With SCAN, we obtain for Cs<sub>3</sub>TeO<sub>4</sub>F (I4/mcm, no. 140) (remark: doubtful: it includes the strain energy of another functional's geometry) a formation energy of -1.88 eV per atom. With r²SCAN+D3(BJ), we obtain for C6HBr2N3O6 (C2) (at 3 GPa) a lattice constant a of 9.808 Å, a lattice constant b of 7.768 Å, a lattice constant c of 5.909 Å, a density of 2.816 g/cm³, a mean distance to the nearest neighbour of 1.320 Å and a shortest distance from C to its first shell of neighbours of 1.077 Å. As measured, C6HBr2N3O6 (C2) has a = 10.404, b = 8.095, c = 6.319 Å (296.2 K, X-ray diffraction, on the paper's own axes). Calculations on pre-perovskite lead titanate (I4/m, no. 87) (uniaxial [001] strain of -1.2%) with r2SCAN meta-GGA yield an energy relative to the unstrained cell of 1.147 meV/atom and a uniaxial stress, positive in tension of -1.984 GPa. With DFT (PBEsol), we obtain for Ag8Cu (C2/m) (+4.5% biaxial strain in the (100) plane, other dimensions held) a density of states within about 0.2 eV of the Fermi level of 0.271 states/eV per atom, an energy relative to the unstrained cell of 47.35 meV/atom and a mean in-plane stress, positive in tension of 9.188 GPa.